DFT results

We ran r2SCAN+rVV10 on the mercury cadmium zinc bromide Hg₂CdZnBr₈ (R3m) and found that its V/N is 28 Å³ per atom.

We ran r²SCAN on the praseodymium tin antimonide Pr₂SnSb₄ (Immm) and found that its V/N is 31 Å³ per atom.

We ran r2SCAN+rVV10 on the potassium sodium zinc arsenide KNaZn₂As₂ (P3̄m1) and found that its V/N is 23 Å³ per atom.

When Ba2 Cu2 O10 Pt1 Sr1 Y2 (C2/m) is calculated with r2SCAN+U, the V/N is 14 Å³ per atom.

We ran r2SCAN+D4 on I2 Si1 (R3̄m) and found that its V/N is 35 Å³ per atom.

We ran r²SCAN on Al3 C1 O11 Y3 (P6₃/mcm) (no spin) and found that its V/N is 11 Å³ per atom.

When the calcium scandium oxide CaSc₂O₃ (Immm) is calculated with r²SCAN, the V/N is 12 Å³ per atom.

When the potassium vanadium oxide KVO₃ (Pbcm) is calculated with r2SCAN+rVV10, the V/N is 15 Å³ per atom. Measurements on KVO3 (Pbcm) find a volume of 15.87 Å³/atom (diffraction).

We ran r2SCAN+rVV10 on PaOs3B (Pm-3m) and found that its V/N is 15 Å³ per atom.

We ran HSE06 on Al2 Ga1 Mn1 Sb3 Se1 (R3m) and found that its V/N is 29 Å³ per atom.

When α-WB (I4₁/amd) is calculated with r²SCAN, the V/N is 10 Å³ per atom. Experiment gives it a volume of 10.27 Å³/atom (diffraction).

When Bi2 S1 Se2 (Pnma) is calculated with HSE06+D3, the V/N is 25 Å³ per atom.